Computed values

* Al2 Hf1 N2 in R-3m, same cell size and shape as Sc<sub>2</sub>HfN<sub>2</sub>: BEEF-vdW (remark: without LO-TO splitting) maximum zone-center phonon frequency (no LO-TO splitting) 321 1/cm
* As2 Bi1 Y3 in P-3m1, (0001) in-plane biaxial strain of +0.8%: OFR2 average volume per atom 26.2 Å^3/atom
* PbOsF6 in R-3: PBEsol electronic density of states near the Fermi level (within about 0.2 eV) 0.886 states/eV per atom, spin polarisation near the Fermi level -100 %
* ordered Ga<sub>0.5</sub>Al<sub>0.5</sub>As<sub>0.75</sub>Sb<sub>0.25</sub> in R3m: PET-OMAD-S (machine-learned potential) arithmetic mean of the Voigt and Reuss shear moduli 33.92 GPa, isotropic Young's modulus in the Voigt–Reuss–Hill (VRH) scheme 85.37 GPa, elastic stiffness c11 109.7 GPa, elastic stiffness c12 35.66 GPa, elastic stiffness c13 29.50 GPa, elastic stiffness c33 121.7 GPa
* Cl2 K1 in I4/mmm: r²SCAN average volume per atom 32.4 Å^3/atom
* Ca2Rh3Ni in R-3m, +2% uniaxial strain along [1-100]: LDA electronic density of states near the Fermi level (within about 0.2 eV) 0.933 states/eV per atom
* ordered Ba<sub>0.5</sub>Sr<sub>0.5</sub>HfO<sub>3</sub> in R3, +0.75% shear deformation between [0001] and [11-20]: PBEsol lowest zone-centre optic mode frequency (negative when imaginary) 102.2 1/cm, average electronic part of the relative permittivity 4.061, polarization-averaged long-wavelength refractive index 2.015
* O3 W1 in P4/nmm, (100) in-plane biaxial strain of -1.2%: MS-PBEl average volume per atom 14.1 Å^3/atom; vs experiment: unstrained O3 W1 (P4/nmm): volume 13.83 Å³/atom (diffraction)
* ordered Hf<sub>0.75</sub>Zr<sub>0.25</sub>TaN in I4mm: r2SCAN+SOC average volume per atom 14.2 Å^3/atom
* Cl2 F4 K1 Rb1 Ti1 in Cm: SevenNet-0+D3(BJ) (machine-learned potential) S-wave velocity of the polycrystalline material 1.759 km/s, Debye temperature derived from elastic moduli 215.3 K
* Cu2 Ge1 S3 in Imm2: PBEsol (remark: without LO-TO splitting) maximum zone-center phonon frequency (no LO-TO splitting) 386 1/cm
* Al1 As1 Ga2 Sb2 in Imm2: LMBJ (remark: doubtful) conduction-band effective mass 0.24 m0
* Sn6Si3Ge in R3m: PET-OMAD-S (machine-learned potential) (remark: without LO-TO splitting) maximum zone-center phonon frequency (no LO-TO splitting) 351 1/cm
* ordered Ba<sub>0.5</sub>Ca<sub>0.5</sub>Si<sub>2</sub> in I-4m2: PBEsol (remark: without LO-TO splitting) maximum zone-center phonon frequency (no LO-TO splitting) 467 1/cm
* double perovskite LiLa<sub>2</sub>RuO<sub>6</sub>: HSE06 (remark: not the ground state; doubtful: differences from other cells or methods may come from unequal k-meshes, smearings or other settings) largest local magnetic moment (spin contribution) 1.816 μ_B; vs experiment: ordered moment 2.2 μB (for Ru, give or take 0.2, by neutron diffraction)
* Br1 Ca1 Cl1 H4 O2 in Cm: HSE06 conduction-band effective mass 0.47 m0